Relaxed structures from a DFT study of interstitial Co in GeO2 (P42/mnm)

They can include metastable forms and reference structures, such as a clean host or a free molecule. Learned potentials proposed many of the starting structures, and made any amorphous part.

A periodic cell (CoGe32O64, charge +3), relaxed in r2SCAN with forces of up to 0.18 eV/Å left:
97
Lattice="0 8.8233 -5.7402 8.8233 0 -5.7402 -8.8233 0 -5.7402" pbc="T T T"
O 0.973 8.071 -15.927
O -1.287 7.454 -14.377
O 1.281 5.793 -14.339
Ge 4.382 8.795 -14.324
O 0.842 3.624 -12.917
O -0.893 5.262 -12.911
Ge -2.172 6.609 -12.915
Ge 2.189 6.624 -12.901
O -3.51 7.987 -12.949
O 0.873 7.999 -12.92
O 5.269 7.967 -12.913
O 1.211 1.516 -11.474
O -1.346 3.034 -11.474
O 3.064 3.085 -11.474
Ge -4.393 4.395 -11.474
Ge -0.044 4.438 -11.474
Ge 4.407 4.443 -11.474
O -3.09 5.8 -11.474
O 1.308 5.788 -11.474
O 5.72 5.777 -11.474
O -5.646 7.317 -11.474
O -1.353 7.495 -11.474
O 3.065 7.462 -11.474
Ge -4.134 8.82 -11.474
Ge 4.392 8.809 -11.473
O 5.281 3.579 -10.05
O -0.927 0.844 -9.999
Ge -2.264 2.223 -10.036
Ge 2.168 2.365 -10.008
O -3.543 3.571 -10.038
O 0.842 3.624 -10.031
O -5.279 5.207 -10.031
O -0.893 5.262 -10.037
O 3.521 5.26 -10.026
Ge -6.605 6.465 -10.009
Ge -2.172 6.609 -10.033
Ge 2.188 6.624 -10.047
Ge 6.58 6.59 -10.024
O -3.51 7.986 -10
O 0.872 7.999 -10.029
O 5.269 7.966 -10.035
Ge 0.005 0.037 -8.583
O -3.149 1.377 -8.572
O 1.338 1.38 -8.633
O 5.675 1.377 -8.636
O -5.717 3.037 -8.61
O 3.106 3.038 -8.599
O -1.354 3.051 -8.621
O 7.469 3.051 -8.587
Ge -4.392 4.409 -8.591
Ge -0.044 4.421 -8.59
Ge 4.431 4.409 -8.618
Ge 8.78 4.421 -8.618
O -3.083 5.779 -8.62
O 1.282 5.793 -8.609
O 5.74 5.779 -8.588
O -5.774 7.45 -8.634
O -1.287 7.455 -8.571
O 3.048 7.451 -8.574
Ge 4.381 8.795 -8.625
O 3.514 0.83 -7.179
O -0.883 0.863 -7.172
Ge -2.194 2.239 -7.184
Ge 2.199 2.207 -7.161
Ge 6.559 2.222 -7.171
Ge -6.655 2.365 -7.2
O -3.543 3.579 -7.158
O 0.867 3.57 -7.182
O 5.281 3.571 -7.171
O 3.545 5.207 -7.177
O -5.302 5.26 -7.183
O -0.893 5.251 -7.158
Ge 2.218 6.466 -7.199
Ge -2.243 6.591 -7.184
O -5.411 0.759 -7.023
O 0.973 8.072 -7.021
Co -6.63 0.005 -5.734
Ge -0.005 0.022 -5.734
Ge 8.518 0.01 -5.734
O 5.737 1.335 -5.734
O -3.051 1.41 -5.734
O 1.322 1.368 -5.734
O 3.081 3.042 -5.734
O -1.334 3.053 -5.734
Ge -0.02 4.385 -5.734
O 1.322 5.746 -5.734
O -1.387 7.418 -5.734
O -5.41 0.759 -4.446
O 3.513 0.83 -4.289
O -0.882 0.863 -4.296
Ge -2.194 2.239 -4.284
Ge 2.199 2.207 -4.308
O 0.867 3.571 -4.286
O -0.894 5.251 -4.31
Ge 0.005 0.037 -2.885
O 1.337 1.38 -2.835
O -0.927 0.844 -1.469

A periodic cell (CoGe32O64, charge +3, atomic moments summing to 2 μB), relaxed in r2SCAN with forces of up to 0.25 eV/Å left:
97
Lattice="0 8.8233 -5.7402 8.8233 0 -5.7402 -8.8233 0 -5.7402" pbc="T T T"
O 0.943 8.046 -15.888
O -1.291 7.451 -14.371
O 1.293 5.78 -14.327
Ge 4.398 8.805 -14.326
O 0.853 3.612 -12.913
O -0.882 5.257 -12.91
Ge -2.164 6.604 -12.912
Ge 2.201 6.623 -12.898
O -3.501 7.981 -12.945
O 0.88 7.994 -12.916
O 5.278 7.966 -12.914
O 1.23 1.5 -11.475
O -1.333 3.033 -11.474
O 3.073 3.074 -11.474
Ge -4.387 4.393 -11.474
Ge -0.031 4.435 -11.474
Ge 4.419 4.439 -11.474
O -3.083 5.795 -11.474
O 1.321 5.782 -11.474
O 5.73 5.773 -11.474
O -5.645 7.328 -11.474
O -1.343 7.491 -11.474
O 3.077 7.462 -11.474
Ge 4.404 8.809 -11.473
O -0.915 0.846 -10.002
Ge -2.251 2.223 -10.037
Ge 2.191 2.365 -9.994
O -3.534 3.57 -10.039
O 0.853 3.611 -10.034
O 5.289 3.574 -10.048
O -5.269 5.215 -10.034
O -0.882 5.257 -10.038
O 3.531 5.257 -10.028
Ge -6.608 6.462 -9.995
Ge -2.164 6.604 -10.036
Ge 2.201 6.624 -10.05
Ge 6.587 6.587 -10.021
O -3.501 7.98 -10.003
O 0.88 7.994 -10.032
O 5.278 7.966 -10.034
Ge 0.01 0.022 -8.585
O -3.125 1.376 -8.578
O 1.35 1.374 -8.634
O 5.699 1.375 -8.63
O -5.708 3.046 -8.622
O 3.114 3.047 -8.587
O -1.342 3.052 -8.622
O 7.481 3.052 -8.586
Ge -4.381 4.41 -8.592
Ge -0.034 4.415 -8.592
Ge 4.442 4.411 -8.617
Ge 8.79 4.415 -8.616
O -3.074 5.774 -8.622
O 1.294 5.78 -8.621
O 5.749 5.774 -8.586
O -5.766 7.452 -8.633
O -1.291 7.451 -8.578
O 3.057 7.452 -8.574
Ge 4.397 8.805 -8.623
O 3.529 0.833 -7.176
O -0.87 0.86 -7.174
Ge -2.18 2.238 -7.186
Ge 2.207 2.202 -7.159
Ge 6.572 2.223 -7.171
Ge -6.632 2.365 -7.215
O -3.534 3.574 -7.159
O 0.876 3.57 -7.18
O 5.289 3.57 -7.169
O 3.554 5.215 -7.175
O -5.292 5.256 -7.18
O -0.881 5.252 -7.16
Ge 2.215 6.462 -7.213
Ge -2.236 6.587 -7.186
O -5.359 0.78 -7.06
O 0.941 8.046 -7.06
Co -6.62 0.001 -5.734
Ge -4.11 0.004 -5.733
Ge 0.004 0.017 -5.734
Ge 8.516 -0.001 -5.734
O 5.75 1.336 -5.734
O -3.035 1.415 -5.734
O 1.331 1.365 -5.734
O 3.086 3.044 -5.735
O -1.323 3.053 -5.734
Ge -0.012 4.386 -5.734
O 1.333 5.752 -5.734
O -1.382 7.411 -5.734
O -5.358 0.781 -4.408
O 3.527 0.833 -4.292
O -0.871 0.86 -4.295
Ge -2.18 2.239 -4.282
Ge 2.206 2.203 -4.31
O 0.877 3.57 -4.288
O -0.882 5.252 -4.308
Ge 0.01 0.022 -2.883
O 1.349 1.374 -2.835
O -0.915 0.846 -1.466

A periodic cell (CoGe32O64, charge +1, atomic moments summing to 2 μB), relaxed in r2SCAN with forces of up to 0.19 eV/Å left:
97
Lattice="0 8.8233 -5.7402 8.8233 0 -5.7402 -8.8233 0 -5.7402" pbc="T T T"
O 0.858 7.88 -15.717
O 1.335 5.741 -14.318
O -1.345 7.465 -14.343
Ge 0.018 8.815 -14.327
O 0.862 3.646 -12.93
O -0.895 5.272 -12.905
Ge -2.205 6.62 -12.905
Ge 2.208 6.617 -12.902
O -3.536 7.989 -12.923
O 0.873 7.977 -12.897
O 5.268 7.98 -12.917
O 1.212 1.721 -11.474
O -1.341 3.049 -11.474
Ge -0.022 4.434 -11.474
Ge 4.435 4.438 -11.475
O -3.096 5.785 -11.474
O 1.332 5.78 -11.474
O 5.739 5.777 -11.474
O -5.676 7.331 -11.474
O 7.423 7.435 -11.474
O -1.356 7.487 -11.474
O 3.079 7.464 -11.475
Co -6.921 8.812 -11.474
Ge 4.4 8.82 -11.474
Ge 8.561 8.817 -11.474
O 0.872 7.977 -10.051
O -0.91 0.842 -10.001
Ge -2.234 2.22 -10.035
Ge 2.199 2.348 -10.023
O -3.542 3.563 -10.043
O 0.861 3.645 -10.018
O 5.301 3.576 -10.038
O -5.278 5.22 -10.03
O -0.895 5.272 -10.042
O 3.552 5.267 -10.034
Ge -6.617 6.51 -10.005
Ge -2.204 6.62 -10.043
Ge 2.208 6.617 -10.047
Ge 6.582 6.605 -10.015
O -3.536 7.989 -10.026
O 5.268 7.98 -10.031
Ge 4.381 0.002 -8.605
O -3.111 1.373 -8.589
O 1.338 1.376 -8.63
O 5.713 1.373 -8.619
O -5.728 3.058 -8.618
O -1.343 3.057 -8.613
O 3.095 3.059 -8.59
O 7.48 3.057 -8.595
Ge -4.395 4.409 -8.597
Ge -0.031 4.43 -8.598
Ge 4.428 4.409 -8.611
Ge 8.792 4.43 -8.61
O 1.336 5.741 -8.631
O -3.087 5.771 -8.619
O 5.736 5.771 -8.589
O -5.748 7.448 -8.61
O 3.075 7.448 -8.598
O -1.346 7.466 -8.605
Ge 0.018 8.814 -8.621
O 3.526 0.848 -7.171
O -0.868 0.854 -7.174
Ge -2.194 2.217 -7.177
Ge 2.189 2.204 -7.167
Ge 6.589 2.22 -7.173
Ge -6.625 2.348 -7.185
O -3.522 3.576 -7.17
O 0.855 3.563 -7.177
O 5.281 3.563 -7.165
O 3.545 5.22 -7.178
O -5.272 5.267 -7.175
O -0.885 5.268 -7.164
Ge 2.207 6.51 -7.203
Ge -2.241 6.605 -7.192
O 0.857 7.879 -7.231
O -5.349 0.821 -7.115
Ge -4.288 0.011 -5.734
Ge -0.006 0.006 -5.734
O 5.753 1.342 -5.734
O -3.059 1.379 -5.734
O 1.323 1.361 -5.734
O 3.066 3.049 -5.734
O -5.696 3.106 -5.734
O -1.335 3.055 -5.734
Ge -0.013 4.399 -5.734
Ge 4.413 4.399 -5.734
O 1.336 5.73 -5.734
O -5.349 0.821 -4.354
O 3.526 0.848 -4.297
O -0.868 0.854 -4.294
Ge -2.194 2.217 -4.291
Ge 2.189 2.205 -4.302
O 0.855 3.563 -4.291
O -0.885 5.268 -4.303
Ge 4.381 0.002 -2.864
O 1.337 1.376 -2.838
O -0.91 0.841 -1.467

A periodic cell (CoGe32O64, charge +2, atomic moments summing to 1 μB), relaxed in r2SCAN with forces of up to 0.12 eV/Å left:
97
Lattice="0 8.8233 -5.7402 8.8233 0 -5.7402 -8.8233 0 -5.7402" pbc="T T T"
O 0.9 8.008 -15.849
O -1.32 7.459 -14.362
O 1.296 5.775 -14.332
Ge 4.38 8.819 -14.335
O 0.848 3.618 -12.917
O -0.892 5.267 -12.908
Ge -2.19 6.613 -12.91
Ge 2.195 6.624 -12.903
O -3.525 7.986 -12.934
O 0.867 7.988 -12.912
O 5.26 7.97 -12.917
O 1.222 1.534 -11.474
O -1.344 3.044 -11.474
O 3.073 3.089 -11.474
Ge -4.404 4.396 -11.474
Ge -0.035 4.436 -11.474
Ge 4.411 4.436 -11.475
O -3.092 5.788 -11.474
O 1.319 5.783 -11.474
O 5.722 5.773 -11.474
O -5.658 7.299 -11.474
O 7.422 7.431 -11.474
O -1.355 7.491 -11.474
O 3.066 7.465 -11.474
Ge 4.394 8.815 -11.474
Ge 8.573 8.808 -11.474
O -0.912 0.845 -10.014
Ge -2.247 2.218 -10.039
Ge 2.183 2.343 -10.008
O -3.545 3.565 -10.041
O 0.848 3.618 -10.031
O 5.281 3.571 -10.045
O -5.284 5.214 -10.031
O -0.892 5.267 -10.04
O 3.53 5.262 -10.03
Ge -6.619 6.489 -10.01
Ge -2.19 6.613 -10.038
Ge 2.195 6.624 -10.045
Ge 6.576 6.598 -10.022
O -3.525 7.986 -10.015
O 0.867 7.988 -10.036
O 5.26 7.97 -10.031
Ge 0.007 0.011 -8.595
O -3.116 1.372 -8.587
O 1.338 1.374 -8.629
O 5.708 1.372 -8.621
O -5.732 3.055 -8.617
O -1.349 3.057 -8.62
O 3.091 3.056 -8.591
O 7.474 3.057 -8.588
Ge -4.397 4.408 -8.596
Ge -0.039 4.422 -8.595
Ge 4.426 4.408 -8.613
Ge 8.784 4.422 -8.613
O -3.088 5.773 -8.62
O 1.297 5.775 -8.616
O 5.735 5.773 -8.588
O -5.774 7.457 -8.629
O -1.321 7.459 -8.587
O 3.048 7.456 -8.579
Ge 4.38 8.818 -8.613
O 3.521 0.843 -7.172
O -0.873 0.86 -7.177
Ge -2.19 2.231 -7.186
Ge 2.193 2.206 -7.163
Ge 6.577 2.218 -7.168
Ge -6.641 2.343 -7.199
O -3.542 3.571 -7.163
O 0.857 3.567 -7.179
O 5.278 3.564 -7.167
O 3.539 5.214 -7.178
O -5.294 5.262 -7.179
O -0.894 5.259 -7.163
Ge 2.204 6.488 -7.197
Ge -2.247 6.598 -7.186
O -5.338 0.822 -7.099
O 0.898 8.007 -7.099
Co -6.632 0.004 -5.734
Ge -4.188 0.024 -5.734
Ge -0.007 0.015 -5.734
O 5.741 1.339 -5.734
O -3.036 1.399 -5.734
O 1.322 1.365 -5.734
O 3.067 3.049 -5.734
O -1.336 3.056 -5.734
Ge -0.024 4.393 -5.734
O 1.314 5.741 -5.734
O -5.336 0.823 -4.368
O 3.52 0.842 -4.296
O -0.873 0.86 -4.291
Ge -2.19 2.231 -4.283
Ge 2.192 2.206 -4.304
O 0.857 3.567 -4.289
O -0.894 5.259 -4.305
Ge 0.007 0.011 -2.873
O 1.337 1.374 -2.839
O -0.912 0.845 -1.454

A periodic cell (CoGe32O64, charge +2, atomic moments summing to 3 μB), relaxed in r2SCAN with forces of up to 0.18 eV/Å left:
97
Lattice="0 8.8233 -5.7402 8.8233 0 -5.7402 -8.8233 0 -5.7402" pbc="T T T"
O 0.874 7.998 -15.847
O -1.323 7.454 -14.36
O 1.296 5.779 -14.332
O 0.851 3.627 -12.921
O -0.893 5.265 -12.909
Ge -2.19 6.609 -12.91
Ge 2.196 6.625 -12.903
O -3.512 7.987 -12.939
O 0.869 7.989 -12.914
O 5.259 7.972 -12.918
O 1.175 1.562 -11.473
O -1.344 3.045 -11.474
O 3.068 3.082 -11.474
Ge -0.033 4.436 -11.474
Ge 4.41 4.435 -11.475
O -3.093 5.787 -11.474
O 1.317 5.785 -11.474
O 5.719 5.773 -11.474
O -5.611 7.27 -11.475
O 7.412 7.431 -11.474
O -1.352 7.487 -11.474
O 3.068 7.465 -11.474
Ge 4.394 8.817 -11.474
Ge 8.552 8.816 -11.475
O -0.925 0.843 -10.009
Ge -2.247 2.222 -10.038
Ge 2.177 2.349 -10.007
O -3.544 3.566 -10.04
O 0.851 3.627 -10.027
O 5.28 3.569 -10.048
O -5.288 5.204 -10.027
O -0.893 5.265 -10.039
O 3.527 5.259 -10.03
Ge -6.613 6.483 -10.009
Ge -2.189 6.609 -10.038
Ge 2.195 6.625 -10.045
Ge 6.573 6.597 -10.021
O -3.511 7.987 -10.009
O 0.869 7.989 -10.034
O 5.259 7.972 -10.03
Ge 0.001 0.006 -8.596
Ge 4.386 0.001 -8.597
O -3.114 1.377 -8.588
O 1.337 1.371 -8.632
O 5.71 1.377 -8.62
O -5.732 3.053 -8.616
O -1.346 3.059 -8.619
O 3.091 3.053 -8.591
O 7.477 3.06 -8.589
Ge -4.397 4.404 -8.594
Ge -0.039 4.425 -8.593
Ge 4.426 4.405 -8.615
Ge 8.785 4.426 -8.615
O -3.091 5.771 -8.619
O 1.297 5.778 -8.616
O 5.732 5.771 -8.589
O -5.774 7.459 -8.634
O -1.323 7.454 -8.588
O 3.049 7.459 -8.575
O 3.519 0.841 -7.174
O -0.872 0.858 -7.177
Ge -2.186 2.232 -7.186
Ge 2.192 2.205 -7.163
Ge 6.576 2.222 -7.17
Ge -6.647 2.349 -7.2
O -3.543 3.569 -7.161
O 0.861 3.571 -7.178
O 5.279 3.566 -7.168
O 3.536 5.204 -7.182
O -5.297 5.259 -7.179
O -0.893 5.261 -7.161
Ge 2.209 6.482 -7.199
Ge -2.25 6.597 -7.187
O -5.312 0.834 -7.101
O 0.873 7.997 -7.102
Co -6.631 0.003 -5.734
Ge -4.167 0.016 -5.733
Ge -0.007 0.012 -5.734
O 5.739 1.344 -5.734
O -3.026 1.399 -5.734
O 1.32 1.365 -5.734
O 3.07 3.045 -5.734
O -1.332 3.057 -5.734
Ge -0.023 4.394 -5.734
Ge 4.419 4.397 -5.734
O 1.318 5.748 -5.733
O -5.311 0.834 -4.366
O 3.519 0.841 -4.294
O -0.872 0.858 -4.291
Ge -2.186 2.232 -4.282
Ge 2.192 2.205 -4.305
O 0.861 3.571 -4.289
O -0.893 5.261 -4.307
Ge 0.001 0.006 -2.872
Ge 4.386 0 -2.871
O 1.337 1.371 -2.835
O -0.926 0.844 -1.46

A periodic cell (CoGe32O64, charge +1, atomic moments summing to 2 μB), relaxed in r2SCAN with forces of up to 0.19 eV/Å left:
97
Lattice="0 8.8233 -5.7402 8.8233 0 -5.7402 -8.8233 0 -5.7402" pbc="T T T"
O 0.874 7.952 -15.784
O 1.309 5.766 -14.329
O -1.338 7.462 -14.349
O 0.854 3.635 -12.925
O -0.899 5.27 -12.907
Ge -2.209 6.618 -12.908
Ge 2.2 6.623 -12.905
O -3.536 7.992 -12.926
O 0.868 7.983 -12.905
O 5.264 7.979 -12.915
O 1.19 1.619 -11.474
O -1.34 3.05 -11.474
O 3.084 3.098 -11.474
Ge -0.028 4.438 -11.474
Ge 4.414 4.434 -11.474
O -3.097 5.782 -11.474
O 1.323 5.785 -11.474
O 5.727 5.78 -11.474
O -5.626 7.213 -11.474
O 7.441 7.447 -11.474
O -1.359 7.485 -11.474
O 3.073 7.463 -11.474
Ge 8.656 8.809 -11.474
O -0.9 0.838 -10.022
Ge -2.227 2.212 -10.04
Ge 2.181 2.33 -10.017
O -3.538 3.561 -10.042
O 0.854 3.635 -10.024
O 5.287 3.57 -10.043
O -5.291 5.196 -10.023
O -0.899 5.271 -10.041
O 3.537 5.263 -10.032
Ge -6.618 6.502 -10.018
Ge -2.209 6.618 -10.04
Ge 2.2 6.623 -10.043
Ge 6.584 6.612 -10.025
O -3.536 7.992 -10.023
O 0.867 7.984 -10.044
O 5.263 7.979 -10.033
Ge 0.007 0 -8.595
Ge 4.38 0.007 -8.596
O -3.099 1.369 -8.599
O 1.325 1.378 -8.621
O 5.725 1.369 -8.609
O -5.745 3.065 -8.62
O -1.343 3.056 -8.614
O 3.078 3.065 -8.589
O 7.48 3.055 -8.594
Ge -4.4 4.402 -8.597
Ge -0.036 4.428 -8.597
Ge 4.424 4.402 -8.611
Ge 8.787 4.428 -8.612
O -3.094 5.775 -8.614
O 1.31 5.766 -8.618
O 5.729 5.775 -8.594
O -5.762 7.452 -8.621
O -1.338 7.462 -8.599
O 3.061 7.452 -8.587
O 3.52 0.847 -7.165
O -5.311 0.879 -7.164
O -0.877 0.851 -7.175
Ge -2.198 2.218 -7.183
Ge 2.187 2.207 -7.166
Ge 6.596 2.212 -7.168
Ge -6.643 2.33 -7.192
O -3.537 3.57 -7.165
O 0.85 3.567 -7.176
O 5.285 3.56 -7.166
O 3.533 5.197 -7.185
O -5.287 5.263 -7.176
O -0.9 5.26 -7.165
Ge 2.206 6.502 -7.189
Ge -2.239 6.612 -7.183
O 0.873 7.952 -7.164
Co -6.631 0.004 -5.734
Ge -4.269 0.021 -5.734
Ge -0.009 0.007 -5.734
Ge 4.396 0 -5.734
O 5.745 1.346 -5.734
O -3.055 1.383 -5.734
O 1.314 1.367 -5.734
O 3.064 3.046 -5.734
O -1.341 3.051 -5.734
Ge -0.028 4.396 -5.734
Ge 4.413 4.394 -5.734
O 1.302 5.732 -5.734
O 3.52 0.847 -4.303
O -5.31 0.879 -4.304
O -0.877 0.851 -4.293
Ge -2.198 2.218 -4.285
Ge 2.187 2.207 -4.303
O 0.851 3.567 -4.292
O -0.9 5.26 -4.303
Ge 0.007 0 -2.872
Ge 4.38 0.007 -2.872
O 1.325 1.378 -2.847
O -0.9 0.838 -1.445

A periodic cell (CoGe78O156, charge +3), relaxed in r2SCAN:
235
Lattice="0 13.235 2.8701 -13.235 0 2.8701 8.8233 4.4117 11.4803" pbc="T T T"
O -5.276 0.862 1.433
Ge -2.252 2.259 1.439
O -0.892 5.292 1.443
O -0.893 0.866 1.461
O 1.356 1.382 2.83
O -7.436 1.416 2.868
O -3.073 1.365 2.867
O -5.742 3.082 2.869
O -1.351 3.075 2.864
Ge -4.41 4.429 2.874
Ge -0.028 4.448 2.886
O -7.459 5.774 2.869
O -3.077 5.763 2.871
O 1.34 5.768 2.872
O -5.746 7.472 2.869
O -1.365 7.461 2.871
Ge -4.413 8.807 2.866
Ge -0.034 8.779 2.871
O -3.081 10.154 2.872
O -1.387 11.821 2.872
O -9.806 0.762 4.152
O 0.982 12.476 4.153
Ge -2.212 2.217 4.307
Ge 2.203 2.217 4.313
Ge -6.579 2.251 4.324
Ge -11.062 2.388 4.331
O -12.407 3.628 4.304
O -7.953 3.567 4.301
O -3.555 3.557 4.306
O 0.858 3.559 4.293
O -9.68 5.268 4.309
O -5.266 5.263 4.316
O -0.869 5.274 4.32
Ge -11.029 6.618 4.305
Ge -6.587 6.609 4.311
Ge -2.217 6.608 4.312
Ge 2.21 6.607 4.31
O -7.931 7.943 4.297
O -3.544 7.959 4.306
O 0.861 7.964 4.309
O -9.652 9.607 4.306
O -5.25 9.661 4.317
O -0.867 9.668 4.303
Ge -6.573 10.977 4.301
Ge -2.241 10.984 4.326
O -3.549 12.375 4.308
O -7.532 1.361 5.699
O -10.135 3.065 5.746
O -1.345 3.065 5.739
O 3.073 3.06 5.738
Ge -8.791 4.439 5.746
Ge 0.003 4.406 5.747
O -7.456 5.763 5.746
O -3.065 5.755 5.75
O 1.346 5.753 5.743
O -10.159 7.461 5.742
O -5.741 7.466 5.749
O -1.355 7.463 5.745
O 3.07 7.464 5.744
Ge -8.771 8.753 5.742
Ge -4.392 8.79 5.749
Ge -0.025 8.792 5.744
O -11.901 10.132 5.74
O -7.477 10.166 5.742
O 1.309 10.176 5.743
O -10.064 11.713 5.739
O -5.775 11.893 5.739
O -1.294 11.879 5.701
Co -11.029 13.235 5.74
Ge -8.526 13.244 5.739
Ge -4.405 13.244 5.739
O -5.755 3.064 5.761
Ge -4.395 4.411 5.75
O -3.062 10.167 5.761
Ge 0.012 13.276 5.753
O 0.878 12.401 7.148
Ge -6.633 2.196 7.177
O -3.545 3.55 7.184
O 0.859 3.548 7.178
O -7.958 3.554 7.177
O 5.288 3.558 7.189
O -9.674 5.266 7.177
O -5.257 5.261 7.185
O -0.859 5.261 7.184
O 3.552 5.262 7.18
Ge -6.588 6.601 7.19
Ge -2.199 6.602 7.186
Ge 2.203 6.61 7.178
O -7.932 7.941 7.188
O -3.536 7.953 7.187
O 0.857 7.962 7.176
O -9.654 9.607 7.174
O -5.25 9.659 7.174
O -0.86 9.678 7.173
O 3.543 9.678 7.155
Ge -10.996 10.848 7.199
Ge -6.57 10.979 7.181
Ge -2.186 11.038 7.177
Ge 2.204 11.029 7.177
O -7.933 12.372 7.199
O -3.54 12.383 7.162
O -5.28 14.093 7.173
O -0.855 14.107 7.167
O -5.749 3.059 8.614
O -1.346 3.059 8.618
O 3.065 3.062 8.615
Ge -8.815 4.411 8.617
Ge -4.405 4.402 8.617
Ge -0.001 4.401 8.612
Ge 4.406 4.412 8.615
O -7.463 5.753 8.621
O -3.061 5.75 8.625
O 1.335 5.751 8.619
O 5.752 5.768 8.618
O -5.742 7.471 8.624
O -1.339 7.464 8.62
O 3.056 7.469 8.612
Ge -8.798 8.784 8.625
Ge -4.388 8.815 8.617
Ge 0 8.824 8.61
Ge 4.387 8.833 8.603
O -7.48 10.167 8.603
O -3.057 10.178 8.608
O 1.339 10.183 8.601
O -10.182 11.86 8.567
O -5.752 11.879 8.603
O -1.336 11.897 8.602
O 3.061 11.896 8.595
Ge -8.839 13.203 8.619
Ge -4.407 13.235 8.606
Ge 0 13.246 8.608
Ge 4.405 13.245 8.605
O -3.066 14.585 8.605
O 1.346 14.588 8.602
Ge -2.205 6.618 10.043
Ge 2.184 6.609 10.044
Ge 6.57 6.668 10.039
O 0.859 7.969 10.048
O 5.249 7.988 10.046
O -5.275 9.686 10.029
O -0.858 9.686 10.044
O 3.535 9.695 10.033
Ge -6.621 11.031 10.039
Ge -2.204 11.037 10.043
Ge 2.198 11.045 10.035
O -7.975 12.377 10.036
O -3.553 12.385 10.041
O 0.858 12.386 10.036
O 5.257 12.386 10.036
O -9.706 14.082 10.016
O -5.288 14.089 10.033
O -0.86 14.099 10.042
O 3.544 14.097 10.037
Ge -2.205 15.438 10.043
Ge 2.205 15.444 10.047
O 0.854 3.54 10.054
O -3.529 3.565 10.076
O -0.879 5.246 10.072
O -5.26 5.271 10.056
O 3.539 5.264 10.059
Ge -6.614 6.617 10.052
O -7.96 7.961 10.062
O -3.544 7.969 10.065
Ge -4.396 4.444 11.472
Ge -0.013 4.372 11.467
Ge 4.404 4.404 11.482
Ge 8.526 4.404 11.482
O -3.053 5.787 11.523
O 1.293 5.768 11.52
O 5.774 5.755 11.482
O -5.755 7.48 11.488
O -1.309 7.471 11.477
O 3.062 7.481 11.459
O 7.477 7.481 11.478
Ge -4.437 8.863 11.465
Ge 0.024 8.855 11.476
Ge 4.392 8.857 11.47
O -7.493 10.177 11.467
O -3.07 10.183 11.476
O 1.354 10.184 11.476
O 5.741 10.181 11.471
O -5.772 11.895 11.47
O -1.347 11.894 11.478
O 3.065 11.893 11.471
O 7.455 11.885 11.475
Ge -4.421 13.237 11.474
Ge -0.004 13.241 11.474
Ge 4.395 13.237 11.471
O -7.487 14.588 11.478
O -3.073 14.588 11.482
O 1.345 14.582 11.481
O 5.755 14.584 11.46
O -5.302 5.276 12.891
Ge 2.241 6.665 12.896
Ge -2.238 6.798 12.891
O -3.581 8.04 12.916
O 0.867 7.98 12.917
O 5.249 7.986 12.903
O -5.303 9.706 12.902
O -0.862 9.683 12.912
O 3.544 9.688 12.914
Ge -6.648 11.047 12.901
Ge -2.211 11.04 12.91
Ge 2.218 11.04 12.908
Ge 6.587 11.038 12.91
O -3.561 12.381 12.913
O 0.869 12.373 12.9
O 5.266 12.384 12.905
O -5.278 14.094 12.914
O -0.858 14.087 12.927
O 3.555 14.09 12.915
O 7.954 14.081 12.92
Ge -2.202 15.43 12.907
Ge 2.211 15.43 12.914
Ge 6.579 15.397 12.897
Ge -6.602 15.452 12.915
O 5.279 16.789 12.918
O -0.982 5.171 13.068
Ge -4.465 8.893 14.348
Ge 0.034 8.868 14.349
O -3.076 10.186 14.349
O -1.34 11.879 14.348
Ge -4.445 13.208 14.345
Ge 0.028 13.198 14.334
O -3.1 14.582 14.345
O -3.17 5.935 14.351
O -1.334 7.515 14.351
O 1.351 14.572 14.357
O -5.703 16.287 14.392
O -1.356 16.265 14.39
O 3.072 16.283 14.354
O -3.555 12.379 15.782
Ge -2.173 15.259 15.759
O 0.892 16.781 15.76
O -3.429 16.885 15.938
